HSE06 run on Ti2VC3 (P-3m1) (remark: without LO-TO splitting) finished: top zone-centre optical mode = 734 cm-1
GFN1-xTB (tight binding) run on TaW7 (P4/mmm) (remark: without LO-TO splitting) finished: top zone-centre optical mode = 251 cm-1
PBEsol run on RhCo3Pt2 (P2/m) (remark: without LO-TO splitting) finished: top zone-centre optical mode = 256 cm-1
PBEsol run on ordered AgGaS1.5Te0.5 (C2), +1.5% (001) biaxial strain (remark: without LO-TO splitting) finished: top zone-centre optical mode = 327 cm-1
SevenNet-0 (machine-learned potential) run on BaSi2 (P6/mmm), -1% (11-20) biaxial strain (remark: without LO-TO splitting) finished: top zone-centre optical mode = 262 cm-1 [experimental value: BaSi2 (orthorhombic, Pnma): highest zone-centre phonon = 486 cm⁻¹ (film, Raman microscopy)]
LDA run on PbCdBr2I2 (C2/m), +1.12% shear strain between [010] and [001] (remark: without LO-TO splitting) finished: top zone-centre optical mode = 142 cm-1
PBEsol run on Pb2HgS3 (Cmcm) (remark: without LO-TO splitting) finished: top zone-centre optical mode = 265 cm-1
PBEsol run on Ru2PdAl3 (Cmmm) (remark: without LO-TO splitting) finished: top zone-centre optical mode = 356 cm-1
r2SCAN run on reidite (ZrSiO4) (remark: without LO-TO splitting) finished: top zone-centre optical mode = 890 cm-1 [experimental value: highest zone-centre phonon = 887 cm⁻¹ (298 K, Raman)]
HSE06 run on Nb5Cu (P4/mmm) (remark: without LO-TO splitting) finished: top zone-centre optical mode = 232 cm-1
r2SCAN run on YPt3P (P4mm), -2% (001) biaxial strain (remark: without LO-TO splitting) finished: top zone-centre optical mode = 448 cm-1
r2SCAN run on NaTlCdTe2 (C2/m) (remark: without LO-TO splitting) finished: top zone-centre optical mode = 174 cm-1